First-principles data

* monoclinic MoO2 [P21/c]: B3LYP lattice parameter along the a axis 5.582 Å, cell length b 4.890 Å, c 5.673 Å, angle β between lattice vectors a and c 119.61 °; vs measured: a = 4.86, c = 2.79 Å (distorted rutile, rutile-type subcell of distorted structure, on the paper's own axes)
* NaH3Se2O6 [P2_1/c]: LAK lattice parameter along the a axis 5.789 Å, cell length b 4.862 Å, c 11.563 Å, angle β between lattice vectors a and c 118.66 °
* Pd3Si [Pnma]: PBEsol lattice parameter along the a axis 5.730 Å, cell length b 7.537 Å, c 5.262 Å; vs measured: a = 5.735, b = 7.555, c = 5.26 Å (diffraction, on the paper's own axes)
* NaCl-type RbI: r2SCAN lattice parameter along the a axis 7.415 Å; vs measured: a = 7.32 Å (rocksalt)
* LiNO3 [R-3c]: HSE06+D3 lattice parameter along the a axis 4.647 Å, c 14.976 Å; vs measured: a = 4.692, c = 15.22 Å
* Cu2Sb [P4/nmm]: r2SCAN lattice parameter along the a axis 4.001 Å, c 6.064 Å; vs measured: a = 3.97, c = 6.07 Å (γ (C38))
* Cu3SbSe4 [I-42m]: r2SCAN+D4 lattice parameter along the a axis 5.640 Å, c 11.236 Å; vs measured: a = 5.654, c = 11.256 Å (tetragonal)
* Heusler Co2TiGa: AM05 lattice parameter along the a axis 5.747 Å; vs measured: a = 5.85 Å
* Na2Mg(CO3)2 [R-3]: r2SCAN+D4 lattice parameter along the a axis 4.924 Å, c 16.195 Å; vs measured: a = 4.938, c = 16.388 Å (298 K, synchrotron powder XRD)
* B2 MgAg: BEEF-vdW lattice parameter along the a axis 3.371 Å; vs measured: a = 3.31 Å (CsCl type, 298 K)
* Rb2CuVS4 [Fddd]: PBE+D3 lattice parameter along the a axis 5.394 Å, cell length b 13.205 Å, c 23.121 Å; vs measured: a = 5.448, b = 13.31, c = 23.431 Å (X-ray diffraction, on the paper's own axes)
* zircon-type HoPO4: AM05 lattice parameter along the a axis 6.877 Å, c 5.974 Å; vs measured: a = 6.877, c = 6.018 Å (xenotime, single crystal, single-crystal X-ray diffraction)
* Tl4Nb2S11 [P-1]: HSEsol lattice parameter along the a axis 7.830 Å, cell length b 8.909 Å, c 13.100 Å, α 72.61 °, angle β between lattice vectors a and c 88.90 °, γ 85.25 °
* stannite-type Cu2ZnGeSe4: RPBE lattice parameter along the a axis 5.727 Å, c 11.453 Å; vs measured: a = 5.61, c = 11.047 Å (stannite, 300 K)
* L12 ScPt3: vdW-DF-cx lattice parameter along the a axis 3.960 Å; vs measured: a = 3.958 Å (ordered Cu3Au type)
* cerussite (PbCO3): optB86b-vdW lattice parameter along the a axis 6.080 Å, cell length b 5.208 Å, c 8.520 Å; vs measured: a = 6.141, b = 5.179, c = 8.492 Å (diffraction, on the paper's own axes)